Simulation summary

Ba₂LaTaO₆ (space group R3̄), -3% biaxial strain in (0001), no Poisson relaxation
functional: HSE06
calculated E_gap: 5.00 eV

ZrMoS₄ (space group Cm)
functional: GFN1-xTB (tight binding)
remark: doubtful: it relaxed to a cell whose proportions differ from the given one's by over 8%
calculated E_gap: 0.10 eV

Sr6S5Se (space group C2/m), +2.25% biaxial strain in the (001) plane
functional: HSE06
calculated E_gap: 3.32 eV

RuSi (space group P4/nmm)
functional: r2SCAN
calculated E_gap: 0.00 eV
experimental value: RuSi (P213): band gap 0.31 eV (activated resistivity)

ε-CoSi, -1.5% uniaxial strain parallel to [111]
functional: HISS
calculated E_gap: 0.00 eV

Sr3AsBr3 (space group Pm-3m)
functional: r2SCAN
calculated E_gap: 1.86 eV

Fr₂AsIBr₄ (space group I4mm)
functional: HSE06
calculated E_gap: 3.33 eV

BaNiO₃ (space group P6₃mc)
functional: HSE06
calculated E_gap: 3.25 eV